Calculated properties

formula & space group & system & functional & remark & result & experiment \\
\hline
monoclinic CoAsP & P2$_{1}$/c & - & r2SCAN meta-GGA & - & atomic volume 14.1 Å3/atom & - \\
VCr & Imma & (110) surface, 5.8 Å film & DFT (PBEsol) & - & work function φ 4.02 eV & - \\
Sr6Te2SeI6 & C2/m & - & r²SCAN+D3(BJ) & doubtful & electron effective mass 0.67 m_e & - \\
Si-III & - & Ir substitutional, sublattice concentration 1/64 & HSE06 hybrid DFT & doubtful: it includes the strain energy of another functional's geometry & substitutional energy -0.37 eV & - \\
triclinic ordered Sn$_{0.3125}$Ge$_{0.375}$Si$_{0.3125}$ & P1 & neutral vacant Sn site (site 1 of 5), 32-atom supercell, referenced to the pure elements & r²SCAN+SOC & doubtful: it includes the strain energy of another functional's geometry & ΔE$_{f}$ 2.47 eV & - \\
tetragonal Nb$_{2}$VSi$_{2}$ & P4/mbm & - & BEEF-vdW & - & calculated energy gap 0.00 eV & - \\
CaFeNiSi2 & I-4m2 & (100) surface, 9.7 Å film & DFT (PBEsol) & - & total magnetic moment per atom 0.15 μB/atom & - \\
PbGeI4 & C2/m & - & rVV10 & - & electron effective mass 0.31 m_e & - \\
tetragonal K$_{5}$AuI$_{4}$ & I4/mmm & (110) facet, 13.9 Å slab & HSEsol & - & calculated energy gap 3.66 eV & - \\
rhombohedral LaYBi$_{2}$ & R$\bar{3}$m & (11$\bar{2}$0) facet, 4.5 Å slab & r2SCAN meta-GGA & - & surface energy per unit area 0.81 J m-2 & - \\
orthorhombic LaPdGe$_{2}$ & Cmcm & (001) facet, 8.8 Å slab & HISS & - & density of states N(E) averaged over approximately E$_{F}$ ± 0.2 eV 0.314 states/eV per atom & - \\
CuRu4Ni3 & P2/m & - & r2SCAN meta-GGA & - & cell parameter a 4.513 Å; unit cell dimension b 2.600 Å; c 8.508 Å; density 10.85 g/cm^3; nearest-neighbor distance averaged over all atoms 2.542 Å; average distance from Cu to its 12 nearest neighbors 2.585 Å & - \\
tetragonal ZrInTe & I4/mmm & (100) facet, 4.0 Å slab & HSE06 hybrid DFT & - & work function φ 4.20 eV & - \\
tetragonal Sc$_{5}$Ru$_{4}$In & P4/mmm & (101) facet, 12.6 Å slab & r2SCAN meta-GGA & - & work function φ 3.65 eV & - \\
tetragonal YCu$_{4}$ & I4/mmm & (001) facet, 6.7 Å slab & r2SCAN meta-GGA & - & density of states N(E) averaged over approximately E$_{F}$ ± 0.2 eV 0.413 states/eV per atom & - \\
rhombohedral Sb$_{3}$Se$_{4}$ & R$\bar{3}$m & Br-on-Se substitution (3-fold site), sublattice concentration 1/16 & r2SCAN meta-GGA & doubtful: it includes the strain energy of another functional's geometry & substitutional energy 0.01 eV & - \\
rhombohedral LaHfP$_{2}$ & R$\bar{3}$m & neutral Hf on the La site, 28-atom host supercell & r2SCAN meta-GGA & - & density of states N(E) averaged over approximately E$_{F}$ ± 0.4 eV 0.366 states/eV per atom & - \\
orthorhombic AgSbS$_{2}$ & Pnma & (100) facet, 6.2 Å slab & DFT (PBEsol) & - & calculated smallest direct gap 0.470 eV & bulk AgSbS2 (miargyrite, monoclinic, Cc): band gap = 1.72 eV (powder, diffuse reflectance spectroscopy) \\
tetragonal ZnAs$_{2}$ & P4$_{3}$2$_{1}$2 & (001) facet, 4.8 Å slab & HSE06 hybrid DFT & - & electron affinity χ 3.26 eV & - \\
Ti2CSi & P63/mmc & - & r²SCAN+D3(BJ)-ATM & - & density of states N(E) averaged over approximately E$_{F}$ ± 0.4 eV 0.362 states/eV per atom & - \\
Zn3CdHg2O6 & Cm & - & DFT (PBEsol) & - & density 8.734 g/cm^3; nearest-neighbor distance averaged over all atoms 2.046 Å; cell parameter a 17.28 Å; unit cell dimension b 3.145 Å; c 5.683 Å; interaxial angle β in the conventional cell 97.16 degrees & - \\
RbK3Cu2As2 & Pm & neutral As vacancy (8-fold site), 32-atom cell & HSE06 hybrid DFT & doubtful: a label or description may not fit the structure that was computed & calculated maximum gap around the Fermi energy 0.755 eV & - \\
monoclinic ordered CdSe$_{0.375}$Te$_{0.625}$ & Cm & As-on-Te substitution (site 2 of 3), sublattice concentration 1/10 & r2SCAN meta-GGA & - & cell parameter a 8.914 Å; unit cell dimension b 18.04 Å; c 7.801 Å; doped-site bond distance d$_{avg}$, averaged over the 4 nearest neighbours 2.608 Å; per-atom volume change ΔV/V$_{0}$ -1.477 % & - \\
rhombohedral KIrF$_{6}$ & R$\bar{3}$m & - & DFT (PBEsol) & - & atomic volume 15.4 Å3/atom & - \\